First-principles data

When ordered Si0.5Ge0.5 (P63/mmc) is calculated with r²SCAN, the mean atomic volume is 17.8 Å³/atom.
We ran PBEsol on Rb5Cl3Br2 (Immm) (+0.5% biaxial strain in the (001) plane) and found that its lattice constant a is 4.717 Å, its b-axis length is 6.703 Å, its c-axis lattice parameter is 23.47 Å, its calculated density is 3.104 g/cm^3, its average nearest-neighbor distance is 3.291 Å and its shortest Rb–neighbor distance in the first coordination shell is 3.263 Å.
We ran PET-OMat-S+D3(BJ) (machine-learned potential) on Cs2Cd3P2Se (P6/mmm) and found that its mean atomic volume is 54.3 Å³/atom.
When SnSi3O8 (P2/m) (-0.8% biaxial strain in the (001) plane) is calculated with PBEsol, the largest Si–ligand distance in the first coordination shell is 1.821 Å and the strain perpendicular to the (001) plane is 0.807 %.
When CoNi3Si8 (Pm-3m) (-0.75% biaxial strain in the (001) plane) is calculated with PBEsol, the energy difference ΔE with respect to the unstrained lattice is 1.034 meV per atom and the average in-plane normal stress (+ tensile, − compressive) is -1.636 GPa.
We ran PBE on HfV3O8 (C2/m) (remark: doubtful: it includes the strain energy of another functional's geometry) and found that its heat of formation is -2.60 eV atom⁻¹.
We ran LAK on RuIr2NbO8 (Imm2) and found that its electronic DOS in a window of about ±0.4 eV centered on the Fermi energy is 0.380 states/eV per atom.
When AlAs (-3% biaxial strain in the (001) plane, other dimensions held) is calculated with r²SCAN (remark: without LO-TO splitting), the highest-frequency Γ mode without LO–TO splitting is 388 1/cm. In the lab, unstrained AlAs (zinc blende, F-43m) shows a highest zone-centre phonon of 363 cm⁻¹ (Raman).